{"formula": "Ba2CaWO6", "sg": "C2/m", "case": "-2% uniaxial strain along [001]", "xc": "PET-OMat-S (machine-learned potential)", "volume [Å3/atom]": 15.3, "observed": "unstrained Ba2CaWO6 (I4/m): volume = 14.81 Å³/atom (diffraction)"}
{"formula": "yttrium oxytelluride (Y2O2Te)", "sg": "I4/mmm", "case": "under 10 GPa", "xc": "PBEsol", "remark": "without LO-TO splitting", "ω_max(Γ) [cm^-1]": 566}
{"formula": "Na2ZnGeCl6", "sg": "R3", "xc": "PBEsol", "remark": "without LO-TO splitting", "ω_max(Γ) [cm^-1]": 338}
{"formula": "cupric sulfide (CuS)", "sg": "P6_3mc", "case": "-1.2% biaxial strain parallel to (0001)", "xc": "PBEsol", "volume [Å3/atom]": 16.6, "observed": "unstrained CuS (P63/mmc): volume = 16.82 Å³/atom (55 K, diffraction)"}
{"formula": "Cu7Co", "sg": "Fm-3m", "xc": "HSE06", "remark": "not the ground state", "ΔHf [eV per atom]": 0.00}
{"formula": "SnTi3CGe3", "sg": "P3m1", "xc": "SCAN", "remark": "doubtful: it includes the strain energy of another functional's geometry", "ΔHf [eV per atom]": 0.37}
{"formula": "Mg7ZnO8", "sg": "R-3m", "xc": "sX-LDA", "computed minimum vertical band gap [eV]": 5.366}
{"formula": "LiPd2Sn", "sg": "Fm-3m", "xc": "PBEsol", "remark": "without LO-TO splitting", "ω_max(Γ) [cm^-1]": 366}
{"formula": "rubidium iodate (RbIO3)", "sg": "R3m", "case": "at the lattice parameters of CsIO3", "xc": "r²SCAN", "computed minimum vertical band gap [eV]": 3.649, "observed": "unstrained RbIO3 (R3m): band gap = 4.0 eV (powder)"}
{"formula": "GeCu2O4", "sg": "C2/c", "case": "under uniaxial strain of +2.4% in the [100] direction", "xc": "HSE06", "computed minimum vertical band gap [eV]": 3.754, "maximum site-projected spin moment [μ_B]": 0.767, "strain energy Es [meV atom⁻¹]": 5.181, "σ (uniaxial, tension positive) [GPa]": 6.440, "observed": "unstrained GeCu2O4 (I41/amd): ordered moment = 0.89 μB (for Cu, 2 K, neutron powder diffraction)"}
{"formula": "MgPbF6", "sg": "Fm-3m", "xc": "PBEsol", "ε(0)": 5.7}
{"formula": "RuPd", "sg": "P4/nmm", "xc": "PBEsol", "density of states within about 0.2 eV of the Fermi energy [states/eV per atom]": 1.014, "avg. Fermi velocity vF [10⁵ m/s]": 4.633, "orientationally averaged unscreened plasma frequency [eV]": 7.203, "bare in-plane plasma frequency ωp,ab [eV]": 7.998, "ħω_p,c [eV]": 5.263, "bulk resistivity × MFP, directional mean [10⁻¹⁶ Ω m²]": 5.238}
{"formula": "SrRhGa", "sg": "P4/nmm", "xc": "HSE06", "volume [Å3/atom]": 24.3}
{"formula": "enargite (Cu3AsS4)", "case": "(100) plane strained biaxially by +1%, remaining dimensions unchanged", "xc": "BEEF-vdW", "density of states within about 0.4 eV of the Fermi energy [states/eV per atom]": 0.184}
{"formula": "Al2SSe2", "sg": "Cc", "case": "at the lattice parameters of Ga2SSe2", "xc": "r²SCAN", "remark": "without LO-TO splitting", "ω_max(Γ) [cm^-1]": 491}
{"formula": "Sr3Zn3Bi2AsH3", "sg": "R3", "xc": "PET-OMAD-S (machine-learned potential)", "ΔHf [eV per atom]": -0.59}
{"formula": "Sn2Ge2SSe3", "sg": "Pm", "xc": "rVV10", "volume [Å3/atom]": 26.2}
{"formula": "BaCa2La", "sg": "P4/mmm", "xc": "PET-OMAD-S (machine-learned potential)", "GH [GPa]": 13.90, "Hill-averaged Young's modulus [GPa]": 32.52, "single-crystal elastic constant C11 [GPa]": 27.42, "single-crystal elastic constant C12 [GPa]": 8.94, "single-crystal elastic constant C13 [GPa]": 11.94, "single-crystal elastic constant C33 [GPa]": 27.38}
{"formula": "NaPCO", "sg": "R-3", "xc": "LDA", "volume [Å3/atom]": 15.4}
{"formula": "SrZn3Ag2", "sg": "P6/mmm", "xc": "SevenNet-0 (machine-learned potential)", "volume [Å3/atom]": 20.5}
{"formula": "TaCoGe", "sg": "P4/nmm", "xc": "HISS", "computed band gap [eV]": 0.00}
{"formula": "SiSn", "sg": "P-6m2", "xc": "LDA", "computed band gap [eV]": 0.00}
{"formula": "CaRuPtSi2", "sg": "I-4m2", "xc": "HSE12", "remark": "without LO-TO splitting", "ω_max(Γ) [cm^-1]": 437}
{"formula": "rubidium tellurite (Rb2TeO3)", "sg": "P321", "case": "+0.75% biaxial strain parallel to (0001)", "xc": "HSE06", "remark": "without LO-TO splitting", "ω_max(Γ) [cm^-1]": 787}
{"formula": "CaAgSi3", "sg": "I4mm", "xc": "r²SCAN", "volume [Å3/atom]": 18.7}
{"formula": "SnGeSi", "sg": "P-3m1", "xc": "HSE06", "remark": "doubtful", "computed minimum vertical band gap [eV]": 0.272}
{"formula": "BaNiZnAl2", "sg": "I4mm", "xc": "HSE06", "density of states within about 0.2 eV of the Fermi energy [states/eV per atom]": 0.563, "GH [GPa]": 17.61, "Hill-averaged Young's modulus [GPa]": 45.88, "single-crystal elastic constant C11 [GPa]": 74.13, "single-crystal elastic constant C12 [GPa]": 27.17, "single-crystal elastic constant C13 [GPa]": 28.57}
{"formula": "TaNb3As2P2", "sg": "Cm", "case": "-3.6% biaxial strain in the (001) plane", "xc": "r²SCAN", "strain energy Es [meV atom⁻¹]": 42.96, "average of the two in-plane principal stresses (tension taken as positive) [GPa]": -12.03}
{"formula": "Sr2RuRhGe2", "sg": "P-4m2", "xc": "PBEsol", "single-crystal elastic constant C33 [GPa]": 34.92, "single-crystal elastic constant C44 [GPa]": 29.18, "orientationally averaged unscreened plasma frequency [eV]": 3.011, "bare in-plane plasma frequency ωp,ab [eV]": 2.865, "ħω_p,c [eV]": 3.284, "bulk resistivity × MFP, directional mean [10⁻¹⁶ Ω m²]": 20.77}
{"formula": "Ti6AgAu", "sg": "Pm-3", "xc": "r²SCAN-L", "computed band gap [eV]": 0.00}
{"formula": "Hf2ZrSSe5", "sg": "Cm", "xc": "HSE06+D3(BJ)", "volume [Å3/atom]": 23.3}
{"formula": "Mg6Ga3SiGe2", "sg": "C2", "xc": "PBEsol", "theoretical density [g/cm³]": 3.764, "mean nearest-neighbour distance [Å]": 2.607, "lattice parameter a [Å]": 8.888, "b-axis lattice constant [Å]": 9.634, "cell parameter along the c axis [Å]": 5.675, "conventional unit cell angle β [°]": 106.4}